Ni2In-type SrF₂ [P6₃/mmc] (under 6 GPa pressure) was studied in hybrid DFT (HSE06), where its volume equals 13 Å³/atom. As measured, SrF2 (Fm-3m) at ambient pressure has a volume of 16.26 Å³/atom (diffraction).
Cu₂BiLaO₄ [P3̄m1] was studied in DFT-LDA, where its electron effective mass equals 0.85 m_e.
PdCu₂PtLa₄ [Pmm2] was studied in DFT (r2SCAN), where its theoretical band gap equals 0.0 eV.
GaZn₂AlNi₃ [C2/m] was studied in DFT (r2SCAN), where its density of states within about 0.2 eV of the Fermi level equals 0.494 states/eV per atom.
Within HSEsol, Al₃Ni₂CoRu₂ [R3m] (+1% [11̄00] uniaxial strain) (remark: doubtful: the cells may be in different spin or electronic states, so their differences needn't come from the stated change) is found to have a magnetic moment of 0.4 μB/atom.
Within DFT (r2SCAN), Bi₂Al₂Ca [P6₃/mmc] (at the lattice parameters of CaIn₂Bi₂) is found to have an elastic constant C44 of 18.19 GPa, a Poisson's ratio (Hill average) of 0.165, a longitudinal speed of sound in a polycrystal of 3.229 km/s, a transverse speed of sound in a polycrystal of 2.046 km/s and an elastic Debye temperature of 205.9 K.
NaNi2AlSe4 [I-42m] was studied in vdW-DF, where its density of states within about 0.2 eV of the Fermi level equals 0.544 states/eV per atom.
AlAuMg₂Te₄ [I4̄2m] was studied in evGW0@PBEsol, where its theoretical smallest direct gap equals 2.213 eV.
C₆H₁₈AlCl₃N₂ [Pnma] was studied in optB88-vdW (remark: doubtful), where its hole mass (harmonic mean over directions) equals 3.128 m_e.
Within DFT (r2SCAN), Ga₂Ag₃ [C2/m] is found to have a density of 8.517 g/cm³, a mean distance to the nearest neighbour of 2.600 Å, a lattice constant a of 7.353 Å, a lattice constant b of 5.696 Å, a lattice constant c of 4.708 Å and a β of the conventional cell of 113.7 °.
Ta₂LiNaO₆ [R3] (R3 ordering, 46% unlike pairs) was studied in DFT (PBEsol), where its volume equals 12 Å³/atom.
AlCo₂Fe₂ [R3̄m] was studied in hybrid DFT (HSE06), where its magnetic moment equals 1.8 μB/atom.
Within DFT (r2SCAN), Zn8S5Se2Te [P3m1] (+1.5% biaxial strain in the (0001) plane) is found to have an onset of strong absorption (10 per μm) of 3.445 eV, a reflectance at 589 nm of 20.98 %, a refractive index at 589 nm of 2.689, an extinction coefficient at 589 nm of 0.044, a refractive index at 193 nm of 2.257 and an extinction coefficient at 193 nm of 2.182.
hexagonal close-packed Al (-0.8% [0001] uniaxial strain) was studied in DFT (r2SCAN) (remark: doubtful: the k-mesh, or the interpolation on it, may be too coarse), where its lattice constant a equals 2.823 Å, its mean distance to the nearest neighbour equals 2.817 Å, its shortest distance from Al to its first shell of neighbours equals 2.817 Å, its longest distance from Al to its first shell of neighbours equals 2.823 Å and its mean transverse strain equals 0.078 %.
Within DFT (PBEsol), LuSe₂ [Pmmn] is found to have a volume of 21 Å³/atom.
Within DFT (r2SCAN), HgMg₂S₂Te [Cmc2₁] is found to have a theoretical smallest direct gap of 2.024 eV.